Calculated properties

[PET-OMat-S (machine-learned potential)] L10 NiFe, uniaxially strained by -1% along [110]: volume = 11.2 Å3/atom; vs measured: unstrained NiFe (P4/mmm): volume = 11.49 Å³/atom (diffraction)
[PBEsol] CsLaMoO5 (P4/nmm): volume = 18.6 Å3/atom
[PET-OMAD-S (machine-learned potential)] Al5P3As2 (R3m): volume = 21.4 Å3/atom
[r2SCAN] ordered VWSn0.25Si0.75 (P-43m): volume = 17.9 Å3/atom
[BLYP] Cu: volume = 12.4 Å3/atom; vs measured: volume = 11.81 Å³/atom (diffraction)
[optB86b-vdW] Na3As (P63/mmc): volume = 24.8 Å3/atom; vs measured: volume = 25.17 Å³/atom (diffraction)
[PBE] Nb3TaCN3 (R3m): volume = 11.0 Å3/atom
[r2SCAN] NiZrSi2 (Pmc21), (100) biaxial strain, ε = +1%: volume = 15.1 Å3/atom
[PBEsol] HgS (P63mc), started as P63mc (form 2): volume = 25.5 Å3/atom; vs measured: HgS (F-43m): volume = 25.05 Å³/atom (diffraction)
[rev-vdW-DF2] PtMoSe4 (C2/m): volume = 21.1 Å3/atom
[SevenNet-l3i5 (machine-learned potential)] AgMo2KC2 (P-6m2), uniaxially strained by +1.5% along [0001]: volume = 16.4 Å3/atom
[PBE] WC-type NbN (P-6m2), +1% uniaxial strain along [1-100]: volume = 11.0 Å3/atom; vs measured: unstrained NbN (P-6m2): volume = 10.44 Å³/atom (diffraction)